MnCoZn4 in P4/mmm, -2% uniaxial strain along [100] | PBEsol | density of states N(E) averaged over approximately E$_F$ ± 0.2 eV 0.585 states/eV per atom | spin polarisation of the electronic states near the Fermi level -34.25 % | largest local spin magnetic moment μ$_{spin}$ 2.636 Bohr magnetons | strain energy per atom 1.425 meV per atom | σ$_{uniaxial}$ (tensile > 0) -1.726 GPa
orthorhombic Cd$_4$BeSeTe$_4$ in Imm2 | HSE06 | softest optical mode frequency at q = 0 (negative if unstable) 27.15 cm⁻¹
rhombohedral Sr$_7$CaP$_4$ (strontium calcium phosphide) in R3m | HSE06 (remark: without LO-TO splitting) | ω$_{max}$(Γ) 266 cm⁻¹
orthorhombic RbCuZnSe$_2$ (rubidium copper zinc selenide) in Cmme | PET-MAD-S 1.6 (machine-learned potential) | modulus of rigidity (Hill average) 8.64 GPa | Young's modulus (Voigt–Reuss–Hill average) 22.99 GPa | highest Γ-point phonon frequency of the simulation cell 304.1 cm⁻¹ | polycrystalline Poisson's ratio ν (Hill average) 0.330 | longitudinal acoustic velocity (polycrystalline average) 2.674 km s⁻¹ | polycrystalline transverse sound velocity 1.346 km s⁻¹
trigonal SrCa$_2$O$_3$ (strontium calcium oxide) in P$\bar{3}$m1 | r²SCAN (remark: without LO-TO splitting) | ω$_{max}$(Γ) 503 cm⁻¹
orthorhombic InB$_3$P$_2$As$_2$ in Amm2 | r²SCAN | softest optical mode frequency at q = 0 (negative if unstable) 59.23 cm⁻¹
rhombohedral CsSbSTe in R3m | LDA | incompressibility 38 GPa
cubic Ag$_4$I$_3$Cl in Pm$\bar{3}$m | PBEsol | incompressibility 49 GPa
tetragonal Ti$_2$NiSi$_2$ (titanium nickel silicide) in P4/mbm | HSE06 (remark: without LO-TO splitting) | ω$_{max}$(Γ) 488 cm⁻¹
hexagonal InGaO3 in P63/mmc, -0.75% uniaxial strain along [11-20] | LDA | volume 11.4 Å^3/atom; vs experimental value: unstrained InGaO3 (P63/mmc): volume = 11.42 Å³/atom (diffraction)
tetragonal ZnSeO$_4$ in I4$_1$/a | LDA | elastic constant C$_{33}$ 32.84 GPa | elastic constant C$_{44}$ 29.31 GPa | polycrystalline Poisson's ratio ν (Hill average) 0.321
monoclinic Ba$_2$N$_2$H in C2/c | PET-OMat-S (machine-learned potential) | softest optical mode frequency at q = 0 (negative if unstable) 59.51 cm⁻¹
In₂GaAlAs₃P in Cm | PBEsol | highest Γ-point phonon frequency of the simulation cell 347.6 cm⁻¹ | mixing energy relative to In$_2$GaAlAs$_4$ and In$_2$GaAlP$_4$ in the Cm structure 5.078 meV per atom
monoclinic SnHf$_2$SSe$_5$ in Cm, +2% uniaxial strain along [010] | vdW-DF2 | volume 28.6 Å^3/atom
delta-Al$_3$Ni$_2$ | optPBE-vdW | density of states N(E) averaged over approximately E$_F$ ± 0.2 eV 0.273 states/eV per atom
rhombohedral Sn$_3$N$_4$ (tin nitride) in R$\bar{3}$m | PBEsol (remark: without LO-TO splitting) | ω$_{max}$(Γ) 636 cm⁻¹
rhombohedral Cd$_5$S$_2$Te$_3$ in R3m | r²SCAN | enthalpy of formation -0.62 eV/atom
tetragonal Ca$_2$SrTi$_2$O$_7$ (calcium strontium titanium oxide) in I4/mmm | PBEsol (remark: doubtful: two programs disagree under PBEsol) | enthalpy of formation -3.20 eV/atom
orthorhombic AlNiPtCo$_2$Si in I2$_1$2$_1$2$_1$, -0.5% biaxial strain in the (100) plane | r²SCAN | softest optical mode frequency at q = 0 (negative if unstable) 94.39 cm⁻¹
orthorhombic As$_2$O$_3$ in Fdd2 | optB88-vdW | theoretical E$_{gap}$ 3.24 eV; vs experimental value: As2O3 (monoclinic, P21/c): band gap = 4.0 eV
cubic CoGe$_2$ (cobalt germanide) in Fm$\bar{3}$m | PET-OMAD-S (machine-learned potential) | incompressibility 124 GPa
cubic MgY$_3$O (magnesium yttrium oxide) in Pm$\bar{3}$m | HSE06 | density of states N(E) averaged over approximately E$_F$ ± 0.4 eV 0.450 states/eV per atom
InAl5P6 in P3m1 | r²SCAN | enthalpy of formation -0.66 eV/atom
rhombohedral HfSe$_2$ (hafnium selenide) in R$\bar{3}$m | r2SCAN+rVV10+SOC | theoretical lowest direct band-gap energy E$_{dir}$ 1.506 eV; vs experimental value: HfSe2 (1T, P-3m1): smallest direct gap = 2.02 eV (reflectivity)
orthorhombic AlGa$_3$As$_2$Sb$_2$ in Pmm2, +0.8% biaxial strain in the (100) plane | HSE06 (remark: without LO-TO splitting) | ω$_{max}$(Γ) 355 cm⁻¹
orthorhombic SnO (tin oxide) in Pmn2$_1$, +2% biaxial strain in the (001) plane | LDA (remark: doubtful: it relaxed to a cell whose proportions differ from the given one's by over 8%) | softest optical mode frequency at q = 0 (negative if unstable) 98.15 cm⁻¹
tetragonal CuO (copper oxide) in P4$_2$/mmc, +1.5% biaxial strain in the (100) plane | PBEsol+DMFT | theoretical E$_{gap}$ 2.31 eV
trigonal InGaAlAs$_3$ (indium gallium aluminum arsenide) in P3m1, -1.5% uniaxial strain along [0001] | TASK | theoretical E$_{gap}$ 1.20 eV
tetragonal NaAg$_4$Cl$_5$ (sodium silver chloride) in I4/mmm, +1.5% uniaxial strain along [001] | GFN1-xTB (tight binding) (remark: without LO-TO splitting) | ω$_{max}$(Γ) 221 cm⁻¹
Mn₃AuN in P4̄m2 | PBEsol | density of states N(E) averaged over approximately E$_F$ ± 0.4 eV 0.897 states/eV per atom | highest Γ-point phonon frequency of the simulation cell 641.9 cm⁻¹ | largest local spin magnetic moment μ$_{spin}$ 2.690 Bohr magnetons
monoclinic CdZn$_2$MgTe$_2$Se$_2$ in Pm | PBEsol | enthalpy of formation -0.61 eV/atom
YRhTe in F-43m | PET-MAD-S 1.6 (machine-learned potential) | softest optical mode frequency at q = 0 (negative if unstable) 145.8 cm⁻¹